β-Sb2Te3 was studied in PBE+D3(BJ), where its average volume per atom equals 30.6 Å^3/atom. As measured, Sb2Te3 (R-3m) has a volume of 31.97 Å³/atom (302 K, diffraction).
fluorite TiO2 was studied in PBE (remark: without LO-TO splitting), where its highest Γ-point phonon frequency equals 561 cm⁻¹. In the lab, TiO2 (rutile, P42/mnm) shows a highest zone-centre phonon of 826 cm⁻¹ (B2g, highest Raman-active mode).
Within HSE06@PBE, ZnCdSSe (space group P3m1) (under 2 GPa pressure) is found to have a calculated minimum direct energy gap of 1.599 eV. In experiments on Cd0.5Zn0.5S0.5Se0.5 (wurtzite, P63mc), the band gap is 2.45 eV (film, 300 K, optical transmission).
Within WC, V6O7F5 (space group Amm2) (Amm2 order with 60% unlike pairs) is found to have a calculated electronic band gap of 0.00 eV.
rock-salt VN (space group Fm-3m) was studied in PBEsol, where its average volume per atom equals 8.5 Å^3/atom. When it is measured, the volume is 8.82 Å³/atom (293 K, diffraction).
Within PBE, Co12LaB6 (space group R-3m) is found to have an average volume per atom of 10.1 Å^3/atom.
Bi3AgNa2S6 (space group C2/m) ((001) biaxial strain, ε = +0.5%) was studied in HSE06 (remark: doubtful: the step to a band edge, which was taken from another method's bands, may not hold here), where its calculated electronic band gap equals 1.58 eV.
Nb5Zr (space group P2/m) (under uniaxial strain of +0.75% in the [010] direction) was studied in r2SCAN, where its DOS within ~0.2 eV of EF equals 1.401 states/eV per atom.
Within MACE-MPA-0 (machine-learned potential), Ni8CoFe3 (space group P2/m) (under uniaxial strain of +2.25% in the [001] direction) is found to have an average volume per atom of 11.3 Å^3/atom.
Within PBE, SnHfSr2O6 (space group C2/m) (under 12 GPa pressure) (remark: doubtful) is found to have a CBM effective mass of 0.53 m_e.
Within SCAN, HfNbWC3 (space group P3m1) (on the lattice of TaNbWC3) is found to have a DOS within ~0.2 eV of EF of 0.327 states/eV per atom.
Within PBE, cinnabar-phase CdTe ((0001) biaxial strain, ε = -0.75%) is found to have an average volume per atom of 31.7 Å^3/atom. In the lab, unstrained CdTe (F-43m) shows a volume of 34.01 Å³/atom (diffraction).
Within PBEsol, L12 Ag3Mg (space group Pm-3m) ((001)-plane biaxial strain: +1.5%, cell clamped out of plane) is found to have a DOS within ~0.2 eV of EF of 0.289 states/eV per atom, a mean Fermi speed of 12.51 10⁵ m/s, a strain energy of 4.836 meV/atom and an average of the two in-plane principal stresses (tension taken as positive) of 2.907 GPa.
Ba2BiNbO6 (space group P4/mmm) was studied in PBEsol, where its heat of formation equals -2.43 eV/atom.
Ni4SiGe3 (space group Pm) was studied in LDA, where its average volume per atom equals 12.5 Å^3/atom.
Within r2SCAN, Al2RhRu3Ti2 (space group P4/mmm) ((001) biaxial strain, ε = +1%) is found to have a DOS within ~0.2 eV of EF of 0.322 states/eV per atom, a strain energy of 3.404 meV/atom and an average of the two in-plane principal stresses (tension taken as positive) of 4.347 GPa.
ZrHfCl8 (space group P2) was studied in r2SCAN, where its calculated electronic band gap equals 4.05 eV.
WHfLi2O6 (space group C2) was studied in PBEsol, where its calculated minimum direct energy gap equals 3.459 eV.
Within PBE+U, CoFeLa2O6 (space group P21/c) is found to have a magnetization M of 0.10 μB/atom.
rutile-type ZrO2 was studied in LDA, where its calculated minimum direct energy gap equals 3.502 eV. Experimentally, ZrO2 (monoclinic, P21/c) has a smallest direct gap of 5.3 eV (electron energy loss spectroscopy).
Within PET-OMAD-S (machine-learned potential), zinc blende AlP is found to have a Vickers hardness predicted by an empirical model of 6.489 GPa, a longitudinal acoustic velocity (polycrystalline average) of 7.721 km s⁻¹, an aggregate shear-wave velocity VS of 4.275 km s⁻¹ and a θD^el of 518.4 K. In the lab, it shows a Knoop hardness of 500 kgf/mm² (zincblende, 300 K) and a Debye temperature of 687 K (300 K).
TiCuLi2NaSe4 (space group P-42m) ((001) biaxial strain, ε = -2%) was studied in PBE, where its strain energy equals 3.319 meV/atom and its average of the two in-plane principal stresses (tension taken as positive) equals -1.030 GPa.
NaBiZr2O6 (space group P4/mmm) was studied in PBE, where its CBM effective mass equals 0.42 m_e.
Within PBE, 4H-SiC (P63mc starting geometry (form 2)) (remark: doubtful: it includes the strain energy of another functional's geometry) is found to have an E − E(P63mc, form 1) of 0.36 meV/atom.
Within HSE06@PBE, In2O3 (space group R-3) is found to have a calculated electronic band gap of 2.46 eV. As measured, In2O3 (Ia-3) has a band gap of 2.6 eV (298 K, indirect).
NbZrBa2O6 (space group P4/mmm) was studied in PBE, where its softest optical mode frequency at q = 0 (negative if unstable) equals 88.01 cm⁻¹.
γ-GaSe (space group R3m) (+1.5% biaxial strain in the (0001) plane) was studied in PBE+D3(BJ), where its average volume per atom equals 25.0 Å^3/atom. Experiment gives unstrained GaSe (P63/mmc) a volume of 24.24 Å³/atom (diffraction).
AgBr (space group F-43m) was studied in HSE06, where its calculated electronic band gap equals 2.43 eV. Experimentally, AgBr (Fm-3m) has a band gap of 2.8 eV (probably optical gap).
Sn2OF2 (space group C2/m) ((001) biaxial strain, ε = -1%) was studied in LDA (remark: doubtful: the k-points may have missed a band edge, or a crossing of bands), where its directional harmonic mean hole mass ⟨1/mh*⟩⁻¹ equals 0.668 m_e.
TaSbO5 (space group Pm) (under 12 GPa pressure) was studied in GW (G0W0@PBEsol), where its calculated minimum direct energy gap equals 5.343 eV.
Within r2SCAN+D3(BJ), CuLaOSe (space group P4/nmm) ((001) biaxial strain, ε = -1.6%) is found to have an average volume per atom of 17.5 Å^3/atom. When unstrained CuLaOSe (P4/nmm) is measured, the volume is 18.19 Å³/atom (diffraction).
TiWN2 (space group P-6m2) was studied in MACE-MPA-0 (machine-learned potential), where its average volume per atom equals 9.8 Å^3/atom.